Simulation summary

We ran PET-OMat-S (machine-learned potential) on tetragonal LaSc (space group P4/mmm) (+2% (001) biaxial strain) and found that its volume is 31.2 Å³/atom.
When a 2D sheet of ordered Zr0.5Ti0.5Te2 is calculated with PBEsol (remark: doubtful), the density of states within about 0.2 eV of the Fermi level is 0.340 states/eV per atom.
We ran PBE on trigonal InTe2 (space group P-3m1) (+2% (001) biaxial strain) and found that its strain normal to the (001) plane is -2.296 %.
We ran PBE+D3(BJ) on orthorhombic CO2 (space group Ima2) (-2% (010) biaxial strain) and found that its volume is 9.1 Å³/atom. Measurements on unstrained CO2 (Pa-3) find a volume of 14.82 Å³/atom (150 K, diffraction).
We ran PBE on TiSiO4 (space group F-43m) (at 1.5 GPa) and found that its volume is 20.7 Å³/atom.
When monoclinic ordered Ge0.75Si0.25 (space group P2/m) is calculated with PBE, the energy of formation is 0.03 eV/atom.
We ran PBEsol on tetragonal Co6ZnGeC2 (space group P4/mmm) and found that its density of states within about 0.2 eV of the Fermi level is 0.591 states/eV per atom.
When monoclinic TiNbN2 (space group P2/m) is calculated with LDA, the lattice constant a is 5.261 Å, the lattice constant b is 3.005 Å, the lattice constant c is 7.380 Å, the density is 7.207 g/cm³, the mean distance to the nearest neighbour is 2.107 Å and the β of the conventional cell is 90.51 °.
We ran PBEsol on trigonal Sr2SbCl (space group P3m1) (lattice fixed to that of Ca2SbCl) and found that its mean distance to the nearest neighbour is 2.870 Å and its mean distance from the Sr site to its first shell of neighbours is 3.021 Å.
When orthorhombic ordered TiSi0.5Ge1.5 (space group C222) (+1% (001) biaxial strain) is calculated with PBEsol, the energy relative to the unstrained cell is 2.439 meV/atom and the mean in-plane stress, positive in tension is 2.551 GPa.
We ran LDA on a 2D sheet of CdSnCl6 and found that its electron affinity is 5.34 eV.
We ran PBEsol on trigonal CdZnSSe (space group P3m1) (uniaxial [0001] strain of +3.6%, laterally clamped) (remark: without LO-TO splitting) and found that its top optical phonon is 257 cm-1.
We ran optB86b-vdW on rhombohedral CdCuO2 (space group R3m) (uniaxial [0001] strain of +1%, laterally clamped) and found that its net moment is 0.00 μB/atom.
When tetragonal NbWO5 (space group I4mm) is calculated with CHGNet 0.3.0 (machine-learned potential) (remark: without LO-TO splitting), the top optical phonon is 1087 cm-1.
We ran PBE on rhombohedral Y2CdP2Br2 (space group R3m) (+0.75% (0001) biaxial strain) and found that its energy relative to the unstrained cell is 0.759 meV/atom and its mean in-plane stress, positive in tension is 0.600 GPa.
When cubic KAl2Ga (space group F-43m) is calculated with PBEsol, the bulk modulus is 39 GPa.
When rutile SnO2 (space group P42/mnm) (-0.8% (001) biaxial strain) is calculated with PBE, the hole mass (harmonic mean over directions) is 1.442 m_e, the energy relative to the unstrained cell is 1.349 meV/atom and the mean in-plane stress, positive in tension is -2.169 GPa.
We ran PBE on ZrV4N5 (space group R-3m) and found that its volume is 9.4 Å³/atom.
When orthorhombic K2CuF4 (space group Fmmm) is calculated with PBEsol (remark: not the ground state), the net moment is 0.00 μB/atom.
We ran PET-OMat-S (machine-learned potential) on orthorhombic CoZnSiO4 (space group Imma) and found that its volume is 10.1 Å³/atom.
We ran PBE+D3(BJ) on monoclinic WSSe (space group Pm) (ε_biax = -3.6% in the (001) plane, all other strains zero) and found that its energy relative to the unstrained cell is 44.01 meV/atom and its mean in-plane stress, positive in tension is -11.35 GPa.
When tetragonal PbCaTi2O6 (space group P4/mmm) is calculated with PET-MAD-S 1.6 (machine-learned potential), the volume is 11.8 Å³/atom.
When a 2D sheet of SnO (εxx = +4%, other strain components zero, x ∥ shortest lattice vector) is calculated with PBE, the ionization energy is 5.12 eV.
When CaCN2 (space group R-3m) (+2.4% uniaxial strain along [11-20]) is calculated with PBE (remark: without LO-TO splitting), the top optical phonon is 2044 cm-1. When unstrained CaCN2 (R-3m) is measured, the highest zone-centre phonon is 2031 cm⁻¹ (powder, IR absorption).
We ran GFN1-xTB (tight binding) on wurtzite InAs and found that its shear modulus (Hill average) is 14.36 GPa, its Young's modulus (Hill average) is 39.50 GPa, its elastic constant C11 is 72.50 GPa, its elastic constant C12 is 45.34 GPa, its elastic constant C13 is 37.69 GPa and its elastic constant C33 is 90.94 GPa. In experiments on InAs (F-43m), the shear modulus is 29.5 GPa (isotropic average of measured elastic constants) and the Young's modulus is 74 GPa.
When tetragonal LiNa2SbI6 (space group P4/m) is calculated with PBE (remark: doubtful: the gap is so narrow that the bands may be inverted), the hole mass (harmonic mean over directions) is 0.148 m_e.
We ran GLLB-SC on a 2D sheet of WMoS2Te2 and found that its hole mass (harmonic mean over directions) is 0.511 m_e.
When rhombohedral Cu2Sc3GaO8 (space group R-3m) (ε_biax = +3% in the (11-20) plane, all other strains zero) is calculated with r2SCAN, the net moment is 0.14 μB/atom.
When trigonal In3GaTeSe3 (space group P3m1) is calculated with PBE+D3(BJ), the energy of formation is -0.41 eV/atom.
When alpha-quartz GeO2 (space group P3221) is calculated with r²SCANh, the theoretical band gap is 5.02 eV. Experiment gives it a band gap of 6.6 eV (hexagonal, quartz type).
We ran GW (G0W0 from PBE) on trigonal SnPtS4 (space group P-3m1) (+1.5% (0001) biaxial strain) and found that its theoretical band gap is 0.96 eV.
We ran PET-OMat-S (machine-learned potential) on orthorhombic Zr3Ta3In4 (space group Amm2) and found that its volume is 21.3 Å³/atom.